DFT results

fluorite-type ZrH2
functional: DFT (PBE)
volume: 9.3 Å³/atom
expt.: ZrH2 (I4/mmm): volume 9.09 Å³/atom (diffraction)

Pt
functional: DFT (PBE)
C44: 61.42 GPa
Poisson's ratio ν_H in the Hill approximation: 0.400
longitudinal sound velocity v_l (polycrystalline): 3.938 km s⁻¹
transverse sound velocity v_t of the polycrystalline aggregate: 1.609 km s⁻¹
Debye temperature Θ_D from the average sound velocity: 217.0 K
expt.: C44 76.5 GPa (fcc), Poisson's ratio 0.39 (fcc, 293 K), longitudinal speed of sound 4.15 km/s, transverse speed of sound 1730 m/s, or 1.73 km/s (293 K), Debye temperature 240 K (calorimetric, low-temperature limit)

NaLiSiH6 [F-43m]
functional: PET-OMAD-S (machine-learned potential)
Voigt–Reuss–Hill shear modulus: 23.23 GPa
Young's modulus (Voigt–Reuss–Hill average): 55.92 GPa
C11: 65.64 GPa
C12: 14.36 GPa
C44: 21.75 GPa
Poisson's ratio ν_H in the Hill approximation: 0.204

Ta2NiS5 [Cmcm], (010) biaxial strain, ε = +1%
functional: PET-OMAD-S+D3(BJ) (machine-learned potential)
remark: without LO-TO splitting
highest Γ-point phonon frequency: 409 cm^-1
expt.: unstrained Ta2NiS5 (orthorhombic layered, Cmcm): highest zone-centre phonon 392.6 cm⁻¹ (single crystal, Raman spectroscopy)

ordered Na0.5Li0.5Te [P63/mmc]
functional: DFT (PBEsol)
volume: 27.4 Å³/atom

wurtzite-derived MgGeN2
functional: DFT (LDA)
hole effective mass (harmonic mean over directions): 0.588 mₑ

BaNi2GePb [I4mm]
functional: WC
remark: doubtful: it includes the strain energy of another functional's geometry
formation energy: -0.32 eV per atom

GdNi12B6 [R-3m]
functional: PBE+U
net spin moment: 0.38 μB per atom

LiLaPbP2 [Pmmm]
functional: SevenNet-0 (machine-learned potential)
volume: 22.8 Å³/atom

ordered Zr0.5Ti0.5Si2 [Amm2], (001) biaxial strain, ε = -1.2%
functional: DFT (PBEsol)
DOS within ~0.2 eV of E_F: 0.223 states/eV per atom
E_strain: 4.529 meV per atom
average in-plane stress (tensile positive): -4.000 GPa

Ge2Sn5C5 [P3m1]
functional: MACE-MPA-0 (machine-learned potential)
remark: doubtful: it includes the strain energy of another functional's geometry
formation energy: 1.17 eV per atom

SnSi2CGe2 [Cm], +1.2% biaxial strain in the (001) plane
functional: DFT (r2SCAN)
E_strain: 2.929 meV per atom
average in-plane stress (tensile positive): 2.170 GPa

InNaO [P4/mmm], +1.2% biaxial strain in the (001) plane
functional: DFT (PBEsol)
DOS within ~0.2 eV of E_F: 0.226 states/eV per atom
⟨v_F⟩: 5.418 10⁵ m/s
E_strain: 1.210 meV per atom
average in-plane stress (tensile positive): 1.069 GPa

CsCl-type RhAl
functional: DFT (LDA)
DOS within ~0.2 eV of E_F: 0.273 states/eV per atom
⟨v_F⟩: 5.623 10⁵ m/s

ordered Hf0.25Zr0.75O2 [Pmm2], +2.4% uniaxial deformation along [001]
functional: GLLB-SC
calculated lowest direct bandgap: 7.453 eV

BaAl2HfO6 [I-42m]
functional: DFT (PBEsol)
m_e*: 1.80 mₑ